{"compound": "Y4NiAu3", "space_group": "Pmm2", "method": "r²SCAN", "ρ [g/cm³]": 9.10, "E_hull (compound itself excluded from the hull) [meV atom⁻¹]": 13, "E_coh [eV per atom]": 4.72, "density of states at the Fermi level [per eV per atom]": 0.63}
{"compound": "Rb2WO4 (dirubidium tungstate)", "space_group": "C2/m", "system": "temperature: 900, carriers: electrons, doping: 19", "method": "r²SCAN", "μe (AMSET, 900 K, second-best axis) [cm²/Vs]": 2, "POP share of the total electron scattering rate at 900 K (pure crystal) [%]": 99, "intrinsic electron–polar-phonon scattering rate at 900 K [per ps]": 1252.6, "electron mobility at n = 10¹⁹ cm⁻³ and 900 K (AMSET) [cm²/Vs]": 2, "electrical conductivity at an electron concentration of 10¹⁹ cm⁻³ and 900 K (AMSET) [S/cm]": 3, "n-type PF_max at 900 K (AMSET, best axis) [μW/(cm K²)]": 1.1}
{"compound": "MgHgCd2Se4", "space_group": "I-42m", "system": "(110) surface", "method": "r2SCAN+rVV10", "surface energy σ [J m⁻²]": 0.47}
{"compound": "TlBr2", "space_group": "Pnna", "method": "optB86b-vdW", "V/N [Å3/atom]": 35.6, "experiment": "volume = 36.14 Å³/atom (diffraction)"}